First-principles data

With PET-MAD-S 1.6+D3(BJ) (machine-learned potential), we obtain for monoclinic Ra4SO3 in C2/m, no. 12 a volume per atom of 27 Å3/atom.
With GGA-PBEsol, we obtain for monoclinic barium aluminate in C2, no. 5 a volume per atom of 15 Å3/atom. When BaAl2O4 (P6322) is measured, the volume is 14.82 Å³/atom (diffraction).
Calculations on tetragonal Li2AgPS4 in I-42m, no. 121 with GGA-PBEsol yield a volume per atom of 19 Å3/atom.
With r2SCAN+D3(BJ), we obtain for Ga4BrCl3 in Cm (remark: doubtful: it relaxed to a cell whose proportions differ from the given one's by over 8%) a volume per atom of 26 Å3/atom.
With r2SCAN+D3(BJ)-ATM, we obtain for alpha-PbO2-type germanium dioxide a volume per atom of 9 Å3/atom. Experimentally, GeO2 (P42/mnm) has a volume of 9.21 Å³/atom (diffraction).
Calculations on tetragonal Ag2CuAsTe4 in I-4, no. 82 (ε_biax = -1% in the (110) plane) with DFT-LDA yield a volume per atom of 28 Å3/atom.
Calculations on tetragonal RbInS2 in I-4m2, no. 119 with GGA-PBEsol yield a volume per atom of 27 Å3/atom. When RbInS2 (C2/c) is measured, the volume is 29.33 Å³/atom (diffraction).
With r²SCAN, we obtain for orthorhombic Zr2NbCo2 in Immm, no. 71 (ε_biax = +3.6% in the (001) plane) a volume per atom of 17 Å3/atom.
Calculations on VFe in Pm-3m with DFT-LDA yield a volume per atom of 11 Å3/atom. In the lab, VFe (Pm-3m) shows a volume of 12.32 Å³/atom (diffraction).
Calculations on trigonal AlBN2 in P3m1, no. 156 (at 6 gigapascals) with TM yield a volume per atom of 8 Å3/atom.
Calculations on monoclinic Mg4TaNbN6 in Cm, no. 8 (ε_biax = +0.8% in the (100) plane) with GGA-PBEsol yield a volume per atom of 13 Å3/atom.
Calculations on monoclinic Ta5Cr in C2/m, no. 12 (+2% uniaxial deformation along [001]) with HSEsol yield a volume per atom of 17 Å3/atom.
Calculations on tetragonal TiPd3 in I4/mmm, no. 139 with PET-OMat-S (machine-learned potential) yield a volume per atom of 15 Å3/atom. Experiment gives TiPd3 (Pm-3m) a volume of 13.94 Å³/atom (diffraction).
With r²SCAN, we obtain for B8 barium oxide a volume per atom of 21 Å3/atom.
Calculations on famatinite Cu3SbS4 in I-42m, no. 121 with vdW-DF3-opt1 yield a volume per atom of 19 Å3/atom. Measurements on Cu3SbS4 (I-42m) find a volume of 19.55 Å³/atom (diffraction).
With PET-MAD-S 1.6 (machine-learned potential), we obtain for rhombohedral Al4P3Bi in R3m, no. 160 a volume per atom of 23 Å3/atom.